First-principles data

Task: estimate the revPBE result for CaLaO6Ru2 (Fm-3m, No. 225).
Answer: magnetic moment 0.3 μB/atom

Task: estimate the LDA result for Pt3Se4Te2 (P3m1, No. 156) ((0001)-plane biaxial strain: -1%).
Answer: density of states within about 0.2 eV of the Fermi level 0.349 states/eV per atom

Task: estimate the PET-OMAD-S (machine-learned potential) result for ordered In0.5Al0.5As0.5Sb0.5 (Pmm2, No. 25).
Answer: formation energy -0.2 eV/atom

Q: What does PBE+D3(BJ) give for Mo2SSe2Te (P21/m)?
A: The volume is 21 Å³/atom.

Task: estimate the WC result for NbO8Ti3 (P2/m, No. 10) (applied [010]–[001] shear of +4.5%) (remark: doubtful).
Answer: density of states within about 0.4 eV of the Fermi level 0.334 states/eV per atom

Q: What does RPBE give for cobalt(II,III) sulfide (Fd-3m, No. 227) ((001)-plane biaxial strain: +2.25%) (remark: without LO-TO splitting)?
A: The highest zone-center phonon is 374 cm-1.
In experiments on Co3S4 (cubic thiospinel, Fd-3m), the highest zone-centre phonon is 389 cm⁻¹ (film, Raman spectroscopy).

Q: What does PBEsol give for Fe2Ni5Pt (Pmm2, No. 25) (+2% uniaxial deformation along [001])?
A: The magnetic moment is 1.2 μB/atom.

Q: What does PBEsol give for AgCeCuGe2 (I-4m2, No. 119) ((001) in-plane biaxial strain of +1%, no out-of-plane cell relaxation) (remark: doubtful)?
A: The density of states within about 0.2 eV of the Fermi level is 1.432 states/eV per atom and the spin polarisation near the Fermi level is 77.03 %.

Q: What does r2SCAN give for a 2D sheet of ordered ZrS1.5Se0.5?
A: The electron effective mass is 0.51 m_e.

Q: What does PET-MAD-S 1.6 (machine-learned potential) give for CuFPSn (P4/mmm, No. 123)?
A: The bulk modulus is 73 GPa.

Task: estimate the SevenNet-0 (machine-learned potential) result for Lu3PbS4 (Pm-3m, No. 221).
Answer: volume 22 Å³/atom

Q: What does HSE06@PBE give for PtS4Sn (P3m1, No. 156) (-2.4% uniaxial deformation along [11-20])?
A: The calculated band gap is 1.4 eV.

Q: What does revTPSS give for InSn (C2/m)?
A: The formation energy is -0.1 eV/atom.

Q: What does MACE-MPA-0 (machine-learned potential) give for Au2O4PtSn (P-3m1, No. 164)?
A: The lowest optical phonon at the zone centre (negative if imaginary) is 31.07 cm⁻¹.

Task: estimate the PET-MAD-S 1.6 (machine-learned potential) result for AlInN3Y (P3m1, No. 156).
Answer: formation energy -1.0 eV/atom

Task: estimate the PET-OMAD-S (machine-learned potential) result for TiMoN2 (P-6m2) (on the lattice of ZrMoN2).
Answer: lowest optical phonon at the zone centre (negative if imaginary) 179.9 cm⁻¹